Calculated properties

## Bi1 Nb1 O6 Pb2 (P4/mmm)
RPBE results
calculated band gap: 0.00 eV

## C1 N1 Ta1 W1 (P3m1)
TPSS results
remark: doubtful: it includes the strain energy of another functional's geometry
formation energy: -0.44 eV/atom

## Al1 In5 P6 (Pm), +1% (001) biaxial strain, out-of-plane dimension fixed
DFT (PBE) results
calculated smallest direct gap: 0.674 eV

## CuGaO2 (R3m)
MACE-MPA-0 (machine-learned potential) results
volume: 12.6 Å³/atom
experiment: CuGaO2 (R-3m): volume 11.32 Å³/atom (diffraction)

## beta-silicon nitride
PBE+D3(BJ) results
volume: 10.5 Å³/atom
experiment: volume 10.42 Å³/atom (diffraction)

## C2 Si1 W1 (R3m)
revTPSS results
remark: doubtful: it includes the strain energy of another functional's geometry
formation energy: 0.28 eV/atom

## Ba2PbSnO6 (P4/mmm)
r2SCAN meta-GGA results
volume: 15.0 Å³/atom

## K2OsCl4Br2 (Imm2), at 1 GPa
DFT (PBE) results
net magnetic moment: 0.22 μB/atom

## B2 In1 N5 Sc2 (R-3m)
DFT (PBEsol) results
calculated smallest direct gap: 1.121 eV

## HfTa (P4/mmm)
PW91 results
density of states within about 0.2 eV of the Fermi level: 1.385 states/eV per atom

## Al4 As1 Sb3 (Amm2)
PET-OMAD-S (machine-learned potential) results
bulk modulus: 53 GPa

## Ga2 S1 Se1 (P63mc), (0001) in-plane biaxial strain of -0.5%
PBE+D3(BJ) results
calculated smallest direct gap: 1.304 eV

## nickel(II) sulfate (Cmcm)
PBE+U results
largest spin moment on one atom: 1.820 μB
experiment: ordered moment 2.1 μB (orthorhombic, for Ni, 4.2 K)

## RuCo2Si6 (P-3m1), +2% biaxial strain in the (11-20) plane
r2SCAN meta-GGA results
volume: 13.5 Å³/atom

## Al5 As1 P4 (R3m)
DFT (PBEsol) results
volume: 20.9 Å³/atom

## WO3 (Pm-3m), +1.6% biaxial strain in the (111) plane
PET-OMAD-S (machine-learned potential) results
energy relative to the unstrained cell: 6.247 meV/atom
mean in-plane stress, positive in tension: 4.530 GPa

## B1 N2 Sc1 (Pmmn)
rev-vdW-DF2 results
volume: 9.6 Å³/atom

## Hf3 N5 Ti2 (Immm)
PET-OMat-S (machine-learned potential) results
shear modulus (Hill average): 142.7 GPa
Young's modulus (Hill average): 360.4 GPa
Poisson's ratio (Hill average): 0.263
longitudinal speed of sound in a polycrystal: 6.450 km/s
transverse speed of sound in a polycrystal: 3.660 km/s
elastic Debye temperature: 546.0 K

## O4 Si1 Sn1 (P-421m)
DFT (PBEsol) results
formation energy: -2.19 eV/atom

## Cd1 Na4 Tl3 (P-4m2)
DFT (PBEsol) results
density of states within about 0.2 eV of the Fermi level: 0.276 states/eV per atom

## Fe1 Mn1 Te2 (P-3m1), (0001) in-plane biaxial strain of -0.5%
MACE-MPA-0 (machine-learned potential) results
volume: 20.7 Å³/atom

## Fe1 Nb2 O8 V1 (Imm2)
r2SCAN meta-GGA results
calculated gap between filled and empty bands at the mesh's k-points, which can be wider than the band gap (0 if under 0.1 eV): 0.37 eV

## Re1 V4 W3 Zr4 (C2/m)
AM05 results
formation energy: -0.15 eV/atom

## Hf2 S6 Zr1 (C2/m)
DFT-LDA results
calculated smallest direct gap: 0.758 eV

## Ga2 Hf1 O6 Sr1 (R32)
DFT (PBE) results
calculated smallest direct gap: 3.512 eV

## TaNO (C2/m), +0.8% uniaxial strain along [100]
DFT (PBEsol) results
lattice constant a: 13.16 Å
lattice constant b: 3.854 Å
lattice constant c: 6.694 Å
density: 8.669 g/cm³
mean distance to the nearest neighbour: 1.948 Å
shortest distance from O to its first shell of neighbours: 1.912 Å
experiment: TaNO (C2/m): a = 12.931, b = 3.874, c = 6.698 Å (powder X-ray diffraction, on the paper's own axes)

## Ge2 N4 Si1 (Cc), (001) in-plane biaxial strain of -0.75%
DFT (PBEsol) results
mean in-plane stress, positive in tension: -3.452 GPa

## Al1 C1 Cr1 Ta1 (P63mc)
r2SCAN meta-GGA results
calculated band gap: 0.00 eV

## B2 Cr1 Fe4 Si1 (I4/mcm), at 2.5 gigapascals
DFT (PBEsol) results
density of states within about 0.4 eV of the Fermi level: 0.969 states/eV per atom
spin polarisation near the Fermi level: -14.93 %
largest spin moment on one atom: 1.276 μB

## Cd3 Hg1 S2 Se2 (P3m1)
HSE06 hybrid DFT results
calculated band gap: 1.23 eV

## Al7 C1 Cl12 (R-3), in the Ga7CCl12 lattice
PBE+D3(BJ) results
remark: doubtful
density of states within about 0.4 eV of the Fermi level: 0.188 states/eV per atom

## Ag3Au2InSn2 (Pm), -0.8% uniaxial strain along [001]
DFT (PBEsol) results
density of states within about 0.2 eV of the Fermi level: 0.306 states/eV per atom
energy relative to the unstrained cell: 0.031 meV/atom
uniaxial stress, positive in tension: -0.175 GPa